Task: estimate the PBEsol result for a sheet of WReS$_{3}$Te.
Answer: DOS near E$_{F}$ (about ±0.2 eV) 0.524 states/eV per atom

Task: estimate the revPBE result for Ta2VN3 (P-6) (remark: doubtful).
Answer: DOS near E$_{F}$ (about ±0.2 eV) 0.201 states/eV per atom

Q: What does LDA give for PdMoTe4 (P-3m1) (at 0.5 GPa)?
A: The DOS near E$_{F}$ (about ±0.2 eV) is 0.631 states/eV per atom.

Task: estimate the r²SCAN result for VPtSi (F-43m, cubic).
Answer: DOS near E$_{F}$ (about ±0.2 eV) 0.642 states/eV per atom, mean carrier speed at the Fermi energy 1.800 10⁵ m/s, spin polarization near E$_{F}$ 100 % and largest atomic spin magnetic moment 1.128 Bohr magnetons

Task: estimate the PBEsol result for Ni2BiSb (P-6m2) (on the lattice of Pd2BiSb).
Answer: DOS near E$_{F}$ (about ±0.2 eV) 0.744 states/eV per atom and mean carrier speed at the Fermi energy 5.116 10⁵ m/s

Q: What does PBE give for Sr$_{2}$Zr$_{2}$Ir$_{4}$Ga (C2/m, monoclinic)?
A: The DOS near E$_{F}$ (about ±0.2 eV) is 0.589 states/eV per atom.

Q: What does LDA give for Al$_{2}$SbF (P-6m2, hexagonal)?
A: The DOS near E$_{F}$ (about ±0.2 eV) is 0.424 states/eV per atom.

Task: estimate the PBE result for face-centered cubic Pt.
Answer: DOS near E$_{F}$ (about ±0.2 eV) 1.775 states/eV per atom, mean carrier speed at the Fermi energy 4.383 10⁵ m/s, shear modulus (VRH average) 58.70 GPa, Young's modulus (Voigt–Reuss–Hill average) 163.6 GPa, elastic stiffness constant C$_{11}$ 311.6 GPa and elastic stiffness constant C$_{12}$ 228.0 GPa
As measured, Pt (Fm-3m) has a shear modulus of 60.9 GPa (annealed), a Young's modulus of 172 GPa (fcc), a C11 of 346.7 GPa (fcc, 298 K) and a C12 of 251 GPa (fcc).

Q: What does PBE give for LiZnB$_{2}$ (P-6m2, hexagonal) (at 6 GPa)?
A: The DOS near E$_{F}$ (about ±0.2 eV) is 0.142 states/eV per atom.

Q: What does PBE give for Fe$_{2}$CoPd (P4/mmm, tetragonal) (-1.5% (001) biaxial strain, out-of-plane dimension fixed)?
A: The DOS near E$_{F}$ (about ±0.2 eV) is 0.783 states/eV per atom, the mean carrier speed at the Fermi energy is 3.260 10⁵ m/s, the spin polarization near E$_{F}$ is -61.69 % and the largest atomic spin magnetic moment is 2.778 Bohr magnetons.

Q: What does PBEsol give for Ru$_{2}$Si (P6$_{3}$/mmc, hexagonal) (at 16 GPa)?
A: The DOS near E$_{F}$ (about ±0.2 eV) is 1.225 states/eV per atom.

Task: estimate the PBEsol result for ZrCd$_{2}$ (I4/mmm, tetragonal) (-1.5% equibiaxial strain in (001)).
Answer: DOS near E$_{F}$ (about ±0.2 eV) 0.627 states/eV per atom, mean carrier speed at the Fermi energy 5.596 10⁵ m/s and mean in-plane stress (negative in compression) -1.593 GPa

Task: estimate the LAK result for Ru$_{3}$Ir (Pmm2, orthorhombic) (+0.75% equibiaxial strain in (010)).
Answer: DOS near E$_{F}$ (about ±0.2 eV) 0.788 states/eV per atom and mean carrier speed at the Fermi energy 5.973 10⁵ m/s

Task: estimate the optB88-vdW result for Cu3Au-type MnNi$_{3}$.
Answer: DOS near E$_{F}$ (about ±0.2 eV) 1.080 states/eV per atom, spin polarization near E$_{F}$ 6.73 %, shear modulus (VRH average) 92.77 GPa, Young's modulus (Voigt–Reuss–Hill average) 240.2 GPa, elastic stiffness constant C$_{11}$ 262.9 GPa and elastic stiffness constant C$_{12}$ 161.3 GPa

Q: What does PBEsol give for MnCoPt$_{6}$ (P4/mmm, tetragonal) (+6.75% [001]/[100] shear strain)?
A: The DOS near E$_{F}$ (about ±0.2 eV) is 1.181 states/eV per atom, the spin polarization near E$_{F}$ is -26.92 %, the largest atomic spin magnetic moment is 3.674 Bohr magnetons, the ΔE vs. the undeformed cell is 25.84 meV per atom and the τ is 8.686 GPa.

Task: estimate the PBEsol result for Pd$_{2}$MnNiO$_{4}$ (P2/m, monoclinic).
Answer: DOS near E$_{F}$ (about ±0.2 eV) 0.454 states/eV per atom, spin polarization near E$_{F}$ -17.23 % and largest atomic spin magnetic moment 2.694 Bohr magnetons

Task: estimate the LAK result for Mo4Re (C2/m) (-1% biaxial strain in the (001) plane).
Answer: DOS near E$_{F}$ (about ±0.2 eV) 0.708 states/eV per atom

Task: estimate the LAK result for Ti$_{2}$CN (P4/mmm, tetragonal) (at 4 GPa).
Answer: DOS near E$_{F}$ (about ±0.2 eV) 0.304 states/eV per atom and mean carrier speed at the Fermi energy 6.316 10⁵ m/s

Task: estimate the PBE result for PdCo (R-3m, rhombohedral).
Answer: DOS near E$_{F}$ (about ±0.2 eV) 1.164 states/eV per atom, mean carrier speed at the Fermi energy 3.390 10⁵ m/s, spin polarization near E$_{F}$ -75.60 % and largest atomic spin magnetic moment 1.924 Bohr magnetons
Experiment gives PdCo (phase not stated) an ordered moment of 2 μB (for Co, neutron diffraction).

Q: What does PBEsol give for Fe$_{2}$Pt$_{3}$Ni (P2/m, monoclinic) (+4.5% [001]/[010] shear strain)?
A: The DOS near E$_{F}$ (about ±0.2 eV) is 0.970 states/eV per atom, the spin polarization near E$_{F}$ is -54.52 % and the largest atomic spin magnetic moment is 2.955 Bohr magnetons.

Task: estimate the LDA result for Ti (Im-3m).
Answer: DOS near E$_{F}$ (about ±0.2 eV) 2.002 states/eV per atom and mean carrier speed at the Fermi energy 3.276 10⁵ m/s

Task: estimate the rSCAN result for Pb$_{2}$FeTaO$_{6}$ (Pmm2, orthorhombic) (remark: not the ground state).
Answer: DOS near E$_{F}$ (about ±0.2 eV) 0.083 states/eV per atom, spin polarization near E$_{F}$ -48.77 % and largest atomic spin magnetic moment 4.061 Bohr magnetons
Experimentally, Pb2FeTaO6 (alloy, R3m) has an ordered moment of 3.08 μB (for Fe, 10 K, neutron powder diffraction).

Q: What does optB88-vdW give for CdSe (Fm-3m) (remark: doubtful)?
A: The DOS near E$_{F}$ (about ±0.2 eV) is 0.185 states/eV per atom.

Task: estimate the LDA result for GeBiGaTe$_{4}$ (R3m, rhombohedral) (+1% equibiaxial strain in (0001)) (remark: doubtful).
Answer: DOS near E$_{F}$ (about ±0.2 eV) 0.265 states/eV per atom

Q: What does PW91 give for NbTaSe$_{2}$Te$_{2}$ (P-6m2, hexagonal) (at 3 GPa)?
A: The DOS near E$_{F}$ (about ±0.2 eV) is 1.054 states/eV per atom.

Q: What does PBEsol give for PtMg$_{2}$ (Fm-3m, cubic) (in the PtIn$_{2}$ lattice)?
A: The DOS near E$_{F}$ (about ±0.2 eV) is 0.303 states/eV per atom and the mean carrier speed at the Fermi energy is 9.758 10⁵ m/s.

Q: What does rev-vdW-DF2 give for SbB$_{3}$N$_{4}$ (Pm, monoclinic)?
A: The DOS near E$_{F}$ (about ±0.2 eV) is 0.184 states/eV per atom.

Q: What does r²SCAN give for Ga$_{2}$Cu (Fm-3m, cubic)?
A: The DOS near E$_{F}$ (about ±0.2 eV) is 0.290 states/eV per atom and the mean carrier speed at the Fermi energy is 12.98 10⁵ m/s.

Task: estimate the LDA result for Mn$_{3}$S$_{2}$Se (I-4m2, tetragonal) (-3.6% equibiaxial strain in (001)) (remark: not the ground state).
Answer: DOS near E$_{F}$ (about ±0.2 eV) 0.261 states/eV per atom, spin polarization near E$_{F}$ -29.50 % and largest atomic spin magnetic moment 4.778 Bohr magnetons

Q: What does PBE give for CoCuSi$_{2}$ (Pmc2$_{1}$, orthorhombic) (+1.5% equibiaxial strain in (001))?
A: The DOS near E$_{F}$ (about ±0.2 eV) is 0.317 states/eV per atom.

Task: estimate the revPBE result for a sheet of ReTe$_{2}$ (in the WTe$_{2}$ lattice).
Answer: DOS near E$_{F}$ (about ±0.2 eV) 0.846 states/eV per atom, spin polarization near E$_{F}$ 60.52 % and largest atomic spin magnetic moment 0.694 Bohr magnetons

Q: What does r²SCAN give for CoTi (Pm-3m) (on the lattice of CoGa)?
A: The DOS near E$_{F}$ (about ±0.2 eV) is 0.626 states/eV per atom, the mean carrier speed at the Fermi energy is 4.598 10⁵ m/s, the spin polarization near E$_{F}$ is 66.99 % and the largest atomic spin magnetic moment is 1.100 Bohr magnetons.